LaInTe2 in R3m by vdW-DF → theoretical smallest direct gap 1.727 eV
CuNiW$_2$ in P4/mmm by PET-OMat-S (machine-learned potential) → bulk modulus 225 GPa
InOPb$_3$ in Pm$\bar{3}$m by LDA+U (remark: without LO-TO splitting) → highest zone-center phonon frequency 145 cm-1
Fe2CuPt in P4/mmm by rev-vdW-DF2 → density of states within about 0.4 eV of the Fermi level 0.732 states/eV per atom, spin polarisation near the Fermi level -47.58 %, largest spin moment on one atom 2.780 μB
As$_2$BaPt in P2/m by BEEF-vdW → theoretical band gap 0.00 eV
AgW$_5$ in Cmmm, under biaxial strain of -2% in the (001) plane by MACE-MPA-0 (machine-learned potential) → lowest optical phonon at the zone centre (negative if imaginary) 64.82 cm⁻¹
Pt$_2$RhZn$_3$Zr$_3$ in P$\bar{6}$2m by LDA (remark: doubtful: it includes the strain energy of another functional's geometry) → formation energy -0.76 eV/atom
Ti2RuZn in P4/mmm by PBEsol → volume 14.5 Å³/atom
Ag$_2$PbS$_2$Se$_2$Si in C2 by HSE06 → volume 24.5 Å³/atom
S$_6$SnTi$_2$ in C2/m by rVV10 (remark: without LO-TO splitting) → highest zone-center phonon frequency 365 cm-1
GeZr$_2$ in P4/nmm by rev-vdW-DF2 → formation energy -0.70 eV/atom
Ca2ZnCd3Ga2Al2 in C2, +0.75% shear strain between [001] and [010] by N12 → density of states within about 0.2 eV of the Fermi level 0.318 states/eV per atom, energy relative to the unstrained cell 0.124 meV/atom, shear stress 0.258 GPa
Bi$_2$O$_7$Sr$_2$ in Imma, (010) biaxial strain, ε$_∥$ = +1%, ε$_⊥$ = 0 by r2SCAN → energy relative to the unstrained cell 2.519 meV/atom, mean in-plane stress, positive in tension 2.603 GPa
zinc-blende Sn$_{0.5}$Ge$_{0.5}$, under biaxial strain of +4.5% in the (001) plane by PET-OMat-S (machine-learned potential) → volume 31.4 Å³/atom
BaCuIr$_2$ in R3m, under biaxial strain of -2.4% in the (0001) plane by r2SCAN+SOC → volume 21.9 Å³/atom
LaSiZn in I4$_1$md by r2SCAN+D3(BJ)-ATM+SOC → volume 22.2 Å³/atom
body-centered cubic V, uniaxially strained by -1.5% along [111] by PBEsol → mean Fermi velocity 4.078 10⁵ m/s, Drude plasma energy (mean over directions) 8.443 eV, Drude plasma energy (in the basal plane) 8.436 eV, Drude plasma energy (along c) 8.457 eV, resistivity times mean free path, ρλ (mean over directions) 3.357 10⁻¹⁶ Ω m², resistivity times mean free path, ρλ (in the basal plane) 3.346 10⁻¹⁶ Ω m²; vs expt.: unstrained V (Im-3m): plasma energy 5.29 eV (from infrared Drude fit, optical), plasma energy 5.16 eV (Drude fit by eye to infrared optical constants), plasma energy 4.9 eV (295 K, Drude fit)
orthorhombic Br$_3$CsPb, uniaxially strained by +0.8% along [010] by PET-MAD-S 1.6 (machine-learned potential) → energy relative to the unstrained cell 0.145 meV/atom, uniaxial stress, positive in tension 0.153 GPa
ordered Mg$_{0.25}$Hg$_{0.25}$Zn$_{0.5}$Te in P3m1, under biaxial strain of -2% in the (0001) plane by PBE0 (remark: without LO-TO splitting) → highest zone-center phonon frequency 282 cm-1
Rb2LiAlF6 in P-3m1 by AM05 → formation energy -3.20 eV/atom
La3FeSb in P4mm by HSE06 → lowest optical phonon at the zone centre (negative if imaginary) 63.66 cm⁻¹
LiGaSTe in I212121 by PBEsol (remark: doubtful) → mean electron effective mass 0.30 m_e
Mo$_2$V in P$\bar{3}$m1 by PBEsol → elastic constant C13 202.3 GPa, elastic constant C33 355.9 GPa, elastic constant C44 122.2 GPa, Drude plasma energy (mean over directions) 7.234 eV, Drude plasma energy (in the basal plane) 6.878 eV, Drude plasma energy (along c) 7.899 eV
SiTiZn$_2$ in P4/mmm by vdW-DF2 → resistivity times mean free path, ρλ (in the basal plane) 13.32 10⁻¹⁶ Ω m², resistivity times mean free path, ρλ (along c) 17.63 10⁻¹⁶ Ω m²